LDA gives C40 niobium disilicide(0001) surface (P6<sub>4</sub>22) (8.8 Å thick layer) a density of states within about 0.2 eV of the Fermi energy of 0.785 states/eV per atom.

LAK predicts that the (111) facet of diamond (carbon) (12.4 Å layer with hydrogen surface passivation) has a calculated minimum direct band gap of 3.140 eV. In the lab, bulk C (diamond, Fd-3m) shows a smallest direct gap of 7.4 eV (300 K).

PBE0@PBE predicts that a neutral H<sub>i</sub> center in AlBN<sub>2</sub> (P3m1) (biaxial ε<sub>∥</sub> = -1% on (0001), 36 atoms/cell) has a calculated highest occupied to lowest unoccupied eigenvalue gap of 2.409 eV, a total magnetization of the cell of 1 μB and a largest local magnetic moment (spin contribution) of 0.125 μB.

PBE predicts that Na<sub>2</sub>Li<sub>2</sub>Ba<sub>3</sub>SrH<sub>12</sub> (P-4m2) has an E<sub>mix</sub> (ref. NaLiBa<sub>2</sub>H<sub>6</sub> and NaLiSr<sub>2</sub>H<sub>6</sub>, both Fm-3m) of 3.010 meV atom⁻¹.

WC gives WMoO6 (Pc) (remark: doubtful: it includes the strain energy of another functional's geometry) a ΔE<sub>f</sub> of -2.09 eV/atom.

r2SCAN predicts that rutile-type silicon(IV) oxide(001) surface (6.7 Å thick layer) (remark: doubtful: it includes the strain energy of another functional's geometry) has a surface energy σ of 3.11 J/m2. Experimentally, SiO2 (amorphous, fused silica) has a mean surface energy of 0.3 J/m² (approximate, solid-vapour).

LDA gives PdTeSe (P3m1) a density of states within about 0.4 eV of the Fermi energy of 0.408 states/eV per atom.

LAK gives anatase-type tin(IV) oxide(001) surface (I4<sub>1</sub>/amd) (15.6 Å thick layer) an EA of 6.28 eV. Measurements on SnO2 (P42/mnm) find an electron affinity of 4.8 eV.

PBE predicts that the (110) surface of α-CsCl (Pm-3m) (17.2 Å film) has an IP of 5.06 eV. As measured, CsCl (Pm-3m) has an ionisation energy of 7.71 eV (photoelectric threshold).

LDA gives TaAsCl (P-6m2) a density of states within about 0.4 eV of the Fermi energy of 0.469 states/eV per atom.

PBEsol gives CsCl-type CoFe a ΔE<sub>f</sub> of -0.03 eV/atom.

PBE+rVV10L predicts that a free-standing 2D crystal of orthorhombic germanium(II) selenide (2L) has an IP of 4.53 eV. In the lab, GeSe (orthorhombic (GeS-type, Pnma)) shows an ionisation energy of 5.47 eV (photoemission).

PBEsol gives NiCu<sub>4</sub>(10-11) surface (R-3m) (6.5 Å thick layer) a density of states within about 0.2 eV of the Fermi energy of 0.596 states/eV per atom.

PBE+D3(BJ) predicts that a free-standing 2D crystal of As<sub>2</sub>Sb<sub>2</sub>Se<sub>3</sub>Te<sub>3</sub> (Cm) (1-layer-thick film) has a ΔE<sub>f</sub> of 0.09 eV/atom.

PET-OMat-S (machine-learned potential) predicts that the (110) surface of B2 CoAl (Pm-3m) (7.9 Å film) has a surface energy σ of 2.10 J/m2.

PBE+D3(BJ) gives a neutral Pb vacancy in a sheet of PbCdTe2 (36-atom cell) a calculated maximum gap around the Fermi energy of 0.502 eV and a calculated highest occupied to lowest unoccupied eigenvalue gap of 0.000 eV.